Task: estimate the DFT-LDA result for a neutral vacant Na site (Va_Na) in orthorhombic sodium iodate (NaIO3) [Pnma] (cell size N_atoms = 40).
Answer: net magnetic moment of the simulation cell (spin only) 1 μ_B and highest spin moment of any atom 0.472 μ_B

Q: What does DFT (PBEsol) give for a Mo-for-Mn substitution (Mo_Mn) (11-fold site) in hexagonal manganese iron germanide (Mn5FeGe3) [P63/mcm] (substitution level 1/20)?
A: The a-axis lattice constant is 7.173 Å, the c is 4.970 Å, the average distance from the impurity site to the 11 nearest atoms is 2.646 Å and the per-atom volume change ΔV/V0 is 1.385 %.

Task: estimate the DFT (PBEsol) result for a Co-for-Mn substitution (Co_Mn) in cubic chromium manganese silicide (CrMn2Si) [Fm-3m] (substitution level 1/16).
Answer: average DOS within approximately ±0.4 eV of the Fermi level 0.850 states/eV per atom

Q: What does HSE06 hybrid DFT give for the (11-20) face of rhombohedral cadmium mercury oxide (Cd2HgO3) [R-3m] (thickness t = 3.4 Å)?
A: The ionization energy is 6.26 eV.

Q: What does rVV10 give for an atomically thin sheet of monoclinic ordered PtS0.5Se1.5 [P21/m] (layer number N = 1)?
A: The calculated VBM–CBM gap is 1.32 eV.

Q: What does PET-MAD-S 1.6 (machine-learned potential) give for a neutral vacant Ta site (Va_Ta) (next to 7 Al, 5 Ni and 2 Ta) in monoclinic Ta2NbNi3Al6 intermetallic [Cm] (pure-element reservoirs, 36-atom supercell)?
A: The defect formation energy is 1.43 eV.

Task: estimate the r²SCAN+SOC result for orthorhombic La3Pt3InSn2 intermetallic [Amm2].
Answer: average DOS within approximately ±0.4 eV of the Fermi level 0.381 states/eV per atom

Q: What does DFT (PBEsol) give for tetragonal ordered Ta0.5Nb2.5Co2Cu [I4/mmm]?
A: The average volume per atom is 13.9 Å³ per atom.

Q: What does PET-OMat-S (machine-learned potential) give for MgPbS2 [R-3m]?
A: The average volume per atom is 22.3 Å³ per atom.

Task: estimate the DFT (PBEsol) result for monoclinic In4BNP4 [Cm].
Answer: calculated density 5.055 g/cc, average nearest-neighbour interatomic distance 2.177 Å, a-axis lattice constant 12.33 Å, b-axis lattice constant 3.854 Å, c 9.504 Å and β (conventional cell) 117.8 deg

Q: What does r²SCAN+rVV10 give for the (100) face of tetragonal barium nickel tin antimonide (BaNi2SnSb) [P4/nmm] (thickness t = 9.0 Å) (remark: doubtful)?
A: The average DOS within approximately ±0.2 eV of the Fermi level is 0.813 states/eV per atom.

Task: estimate the rMS-RPBEl result for the (001) face of tetragonal Ti2Rh3 intermetallic [I4/mmm] (thickness t = 14.9 Å) (remark: doubtful: it includes the strain energy of another functional's geometry).
Answer: E_surf 1.66 J/m^2

Task: estimate the HSEsol result for a neutral Mo antisite on the S site (Mo_S) (site 2 of 3) in hexagonal Mo3VS6Se2 [P-6m2] (cell size N_atoms = 36) (remark: doubtful: the moment doesn't fit the electron count, so bands are partly filled on this k-mesh).
Answer: calculated energy gap between occupied and unoccupied states 0.000 eV, net magnetic moment of the simulation cell (spin only) 3.501 μ_B and highest spin moment of any atom 2.124 μ_B

Q: What does r²SCAN+SOC give for the (11-20) face of rhombohedral Sc2Zr3Zn2 intermetallic [R3m] (thickness t = 9.5 Å)?
A: The work function Φ is 3.70 eV.

Q: What does rVV10 give for a sheet of YHBrI [P-3m1] (3 layers)?
A: The effective mass of electrons is 1.23 m_0.

Q: What does DFT (PBEsol) give for Sn substituting for Ti in Sr2HfTiO6 [C2/m] (1 in 4)?
A: The energy of substitution is 4.55 eV.

Task: estimate the r2SCAN meta-GGA result for the (100) face of tetragonal MgPt2Al intermetallic [I4/mmm] (thickness t = 8.2 Å).
Answer: E_surf 1.52 J/m^2

Q: What does optPBE-vdW give for Sb substituting for Se (site 2 of 3) in Cd7Se3Te4 [P1] (1 in 6)?
A: The calculated largest spacing between adjacent energy levels near the Fermi level is 0.342 eV and the calculated energy gap between occupied and unoccupied states is 0.000 eV.

Q: What does r2SCAN meta-GGA give for the orthorhombic Sr3SiO (001) surface [Pnma] (thickness t = 14.1 Å)?
A: The calculated VBM–CBM gap is 0.26 eV.
As measured, Sr3SiO (Pnma) has an optical gap of 0.84 eV (from a Tauc plot for a direct gap, at room temperature, by diffuse reflectance, on a pressed powder).

Task: estimate the r2SCAN meta-GGA result for monoclinic ZrSi2O6 [C2/c] (remark: doubtful).
Answer: reciprocal of the direction-averaged inverse hole effective mass 2.708 m_0

Task: estimate the HSE06 hybrid DFT result for the (100) surface of Sr2NiH5 [I4mm] (7.8 Å film).
Answer: average DOS within approximately ±0.2 eV of the Fermi level 0.256 states/eV per atom

Q: What does r2SCAN meta-GGA give for cubic ordered ZrAuAl0.75Ga0.25 [P-43m]?
A: The B0 is 128 GPa.

Task: estimate the HISS+SOC result for the (010) surface of LaRuSi2 [P21/m] (10.2 Å film).
Answer: calculated VBM–CBM gap 0.00 eV

Task: estimate the HSE06 hybrid DFT result for LaCeInGe2 [Cmmm].
Answer: net spin moment 0.20 μB/atom

Q: What does DFT-LDA give for rhombohedral manganese cobalt telluride (Mn3Co2Te6) [R-3]?
A: The net spin moment is 0.81 μB/atom.

Q: What does HSE06 hybrid DFT give for La substituting for Ba in BaScCuTe3 [Cmcm] (1 in 6)?
A: The calculated largest spacing between adjacent energy levels near the Fermi level is 0.714 eV and the calculated energy gap between occupied and unoccupied states is 0.000 eV.

Q: What does SG4 give for rock-salt indium monoselenide?
A: The average DOS within approximately ±0.4 eV of the Fermi level is 0.435 states/eV per atom.

Q: What does r2SCAN meta-GGA give for monoclinic KYSiSe2S2 [P21]?
A: The formation enthalpy is -1.55 eV per atom.

Q: What does HSE06 hybrid DFT give for trigonal zirconium niobium aluminum carbide (ZrNb3Al2C2) [P3m1]?
A: The calculated VBM–CBM gap is 0.00 eV.

Q: What does DFT (PBEsol) give for NbRuSi [P-62m]?
A: The average volume per atom is 14.5 Å³ per atom.

Task: estimate the HSE06 hybrid DFT result for the tetragonal ordered Ge0.2Si0.8 (001) surface [I41/amd] (20.5-Å-thick slab passivated with hydrogen).
Answer: calculated min. direct gap 1.336 eV

Q: What does WC give for the (100) face of tetragonal MgLaPd2Al intermetallic [P4/nmm] (thickness t = 10.7 Å) (remark: doubtful: it includes the strain energy of another functional's geometry)?
A: The E_surf is 1.21 J/m^2.